DFT results

* monoclinic Ba4Ga2O (space group No. 11), V_Ga[0] center (6-fold site), 28 atoms/cell: GGA-PBEsol DOS within ~0.4 eV of EF 0.785 states/eV per atom
* L21 TaCo2Al, Ni_Co center, substituted fraction x = 1/16: r²SCAN DOS within ~0.4 eV of EF 0.199 states/eV per atom, spin polarisation near the Fermi level 79.10 %, M_tot per cell 17 μ_B, maximum spin magnetic moment on a single atom 1.265 μ_B
* cubic BaCaMgZn (space group No. 216): GGA-PBEsol DOS within ~0.4 eV of EF 0.836 states/eV per atom
* trigonal CrHfAs2 (space group No. 164), Zr_Hf center, substituted fraction x = 1/8: GGA-PBEsol DOS within ~0.4 eV of EF 0.484 states/eV per atom, M_tot per cell 0.000 μ_B, maximum spin magnetic moment on a single atom 2.577 μ_B
* YPt5As (space group P4/mmm), neutral Pt-on-As antisite, 28-atom cell: SCAN+rVV10 DOS within ~0.4 eV of EF 0.399 states/eV per atom
* rhombohedral Pd2AuSi4 (space group No. 166), Pd_Si[0] center (6-fold site), 28 atoms/cell: vdW-DF2 DOS within ~0.4 eV of EF 0.364 states/eV per atom
* hexagonal HfPtZn (space group No. 189), vanadium atom occupying a Hf lattice site, 11.1% V doping: GGA-PBEsol DOS within ~0.4 eV of EF 0.587 states/eV per atom, spin polarisation near the Fermi level 1.66 %, M_tot per cell 1.824 μ_B, maximum spin magnetic moment on a single atom 1.556 μ_B
* BaSrCu3O5 (space group Amm2): GGA-PBEsol DOS within ~0.4 eV of EF 0.277 states/eV per atom, Sr2Cu3O5–Ba2Cu3O5 mixing energy (Cmmm endmembers as reference) 14.55 meV per atom
* tetragonal IrCuAl6 (space group No. 123): HSE DOS within ~0.4 eV of EF 0.335 states/eV per atom
* tetragonal La7Bi3N2 (space group No. 139), Bi_La[0] center (site 1 of 3), 24 atoms/cell: HSE DOS within ~0.4 eV of EF 0.560 states/eV per atom
* B11 TiAu (space group No. 129), As_Au center, substituted fraction x = 1/16: GGA-PBEsol DOS within ~0.4 eV of EF 0.604 states/eV per atom
* rhombohedral CuSn2SeS3 (space group No. 166): HSE12s DOS within ~0.4 eV of EF 0.316 states/eV per atom
* tetragonal NiAl2O4 (nickel aluminum oxide) (space group No. 141), Cu_Al center, substituted fraction x = 1/8: HSE DOS within ~0.4 eV of EF 0.007 states/eV per atom, M_tot per cell 10 μ_B, maximum spin magnetic moment on a single atom 1.739 μ_B
* orthorhombic MgNi2O4 (space group No. 63), Sn_Ni center, substituted fraction x = 1/12: BLYP DOS within ~0.4 eV of EF 0.333 states/eV per atom, spin polarisation near the Fermi level 25.94 %, M_tot per cell 11.92 μ_B, maximum spin magnetic moment on a single atom 1.014 μ_B
* tetragonal MgSc14Hf (space group No. 123), Sc_i[0] center, 32 atoms/cell: HISS DOS within ~0.4 eV of EF 0.950 states/eV per atom
* orthorhombic LuFeO3 (space group No. 62): GGA-PBEsol DOS within ~0.4 eV of EF 0.673 states/eV per atom, spin polarisation near the Fermi level -52.95 %, maximum spin magnetic moment on a single atom 2.291 μ_B [measured: LuFeO3 (P63cm): ordered moment 2.84 μB (for Fe, 6 K, neutron diffraction)]
* tetragonal Mg5Pd4Ni (space group No. 123): GGA-PBEsol DOS within ~0.4 eV of EF 0.337 states/eV per atom
* orthorhombic RhNi3Si2 (space group No. 26): r²SCAN+rVV10 DOS within ~0.4 eV of EF 0.298 states/eV per atom
* FeCo3Ni3 (space group I4mm): GGA-PBEsol DOS within ~0.4 eV of EF 1.097 states/eV per atom, spin polarisation near the Fermi level -50.11 %, maximum spin magnetic moment on a single atom 2.494 μ_B
* monoclinic Ti6SiC2N2 (space group No. 12): r²SCAN DOS within ~0.4 eV of EF 0.364 states/eV per atom
* trigonal Ta2W2Mo3P7 (space group No. 156), Ta_i[0] center, 56 atoms/cell: r²SCAN+SOC DOS within ~0.4 eV of EF 0.381 states/eV per atom
* tetragonal ZnV2O4, Cr_V center, substituted fraction x = 1/8: WC DOS within ~0.4 eV of EF 0.549 states/eV per atom, spin polarisation near the Fermi level 0.48 %, M_tot per cell 1.163 μ_B, maximum spin magnetic moment on a single atom 2.690 μ_B
* tetragonal TaSi2C3 (space group No. 119): GGA-PBEsol DOS within ~0.4 eV of EF 0.368 states/eV per atom
* orthorhombic copper germanium selenide (space group No. 44), B_Ge center, substituted fraction x = 1/5: GGA-PBEsol (remark: doubtful: it relaxed to a cell whose proportions differ from the given one's by over 8%) DOS within ~0.4 eV of EF 0.258 states/eV per atom
* tetragonal ZrNi5As (space group No. 123), V_Ni[0] center (12-fold site), 28 atoms/cell: HSE12 DOS within ~0.4 eV of EF 0.271 states/eV per atom
* tetragonal PtCu2Al (space group No. 119), Cu_Al[0] center, 32 atoms/cell: HSE DOS within ~0.4 eV of EF 0.254 states/eV per atom
* rhombohedral BiNiF6 (space group No. 148): HSE12s DOS within ~0.4 eV of EF 0.053 states/eV per atom, maximum spin magnetic moment on a single atom 1.789 μ_B
* orthorhombic YScAg4 (space group No. 65): r²SCAN+D3(BJ)-ATM DOS within ~0.4 eV of EF 0.386 states/eV per atom
* tetragonal La2Y2Sn2O (space group No. 139), Sn_Y[0] center, 35 atoms/cell: HSE DOS within ~0.4 eV of EF 0.609 states/eV per atom
* rhombohedral SnSb3 (space group No. 166), Al_Sb center, substituted fraction x = 1/24: HSE DOS within ~0.4 eV of EF 0.284 states/eV per atom
* hexagonal SrCo3Ge2 (space group No. 191), Cu_Co center, substituted fraction x = 1/18: HSE DOS within ~0.4 eV of EF 0.296 states/eV per atom
* tetragonal Ta8Ir8Al15Pb (space group No. 107): MS-B86bl DOS within ~0.4 eV of EF 0.289 states/eV per atom